Calculated properties

## O3SrTc in #12, (100) surface plane, 18.2 Å slab
BLYP results
ionization potential: 3.25 eV

## InSbTe3 in Pnma, sheet, 1 layer
HISS results
ionization potential: 5.42 eV

## PbSnTe2 in #166, (11-20) surface plane, 11.2 Å slab
HSE06 results
ionization potential: 4.56 eV

## Cs2SbTl in #44, (100) surface plane, 6.9 Å slab
HLE16 results
ionization potential: 2.39 eV

## N6OP4 in #58, (010) surface plane, 3.4 Å slab
AM05 results
ionization potential: 5.68 eV

## BaIrAlO6 in P312, (11-20) surface, 10.1 Å film
TM results
ionization potential: 5.58 eV

## rhombohedral Bi2Te3 in R-3m, sheet, 2 layers
r2SCAN+rVV10 results
ionization potential: 5.29 eV
observed: Bi2Te3 (R-3m): ionisation energy = 5.3 eV (photoemission threshold)

## LaO6OsRa2 in #225, (110) surface plane, 12.2 Å slab
HSEsol results
remark: not the ground state; doubtful: this k-mesh is coarse for a metal
ionization potential: 3.81 eV

## ClF2K in #166, (11-20) surface plane, 10.8 Å slab
r2SCAN+D3(BJ)-ATM results
ionization potential: 6.67 eV

## CdLiPSe4 in #82, (100) surface plane, 15.4 Å slab
r2SCAN+D3(BJ) results
ionization potential: 6.05 eV

## FIrS, substitutional Pb on the Ir site (Pb_Ir) in a sheet, site fraction 1/12
HSE12s results
remark: doubtful
ionization potential: 6.07 eV

## ordered In0.5Ga0.5As in #26, (010) surface plane, 21.6 Å slab
LDA results
ionization potential: 4.91 eV

## Cu2Ge3O8 in #12, (100) surface plane, 14.4 Å slab
r2SCAN results
remark: not the ground state
ionization potential: 6.13 eV

## N2OZr2 in #139, (101) surface plane, 7.5 Å slab
HSE06 results
ionization potential: 5.57 eV

## Rb2CdZn2O4 in C2/m, (110) surface, 9.8 Å film
HSE06 results
ionization potential: 4.82 eV

## gadolinium pyrogermanate in #12, (110) surface plane, 16.6 Å slab
HSEsol results
ionization potential: 7.44 eV

## CdHg2S2Se in #36, (010) surface plane, 10.9 Å slab
PBEsol results
ionization potential: 5.57 eV

## IrKS2 in #166, (11-20) surface plane, 7.4 Å slab
r2SCAN+D3(BJ) results
ionization potential: 3.74 eV

## BGaN2 in #156, (11-20) surface plane, 5.7 Å slab
AM05 results
ionization potential: 5.08 eV

## thallium chloride in #225, (001) surface plane, 12.7 Å slab
r2SCAN results
ionization potential: 5.75 eV

## As2Ga3P in #36, (110) surface plane, 11.6 Å slab
optB88-vdW results
ionization potential: 5.13 eV

## CdZn4Se3Te2 in Imm2, (010) surface, 6.3 Å film
HSE06 results
ionization potential: 5.54 eV

## ordered In0.25Al0.75P0.75Sb0.25 in #160, (11-20) surface plane, 10.1 Å slab
r2SCAN results
ionization potential: 5.19 eV

## germanium monosulfide in #156, nanosheet, 2 ML
EV93 results
remark: doubtful
ionization potential: 5.98 eV
observed: GeS (orthorhombic (GeS-type, Pnma)): ionisation energy = 5.7 eV (photoemission)

## Se2Te, nanosheet
r2SCAN results
ionization potential: 5.77 eV

## SrSbO2Cl in P21/m, (010) surface, 4.2 Å film
r2SCAN results
ionization potential: 6.01 eV

## AuHS in #39, nanosheet, 2 ML
r2SCAN results
ionization potential: 5.00 eV

## ordered YSc0.5In0.5N2 in #25, (100) surface plane, 11.9 Å slab
HSE06 results
ionization potential: 3.92 eV

## rock-salt AgF in Fm-3m, (001) surface, 9.8 Å film
PBEsol results
ionization potential: 6.24 eV

## Cd3Zn2SeTe4 in Imm2, (010) surface, 8.8 Å film
PBEsol results
ionization potential: 5.20 eV

## Cl6Mg2Mn, substitutional S on the Cl site (S_Cl) (next to 1 Mg and 2 Mn) in a sheet, site fraction 1/18
r2SCAN+rVV10 results
remark: doubtful
ionization potential: 6.24 eV

## FGaS, nanosheet
PBEsol results
remark: doubtful
ionization potential: 7.02 eV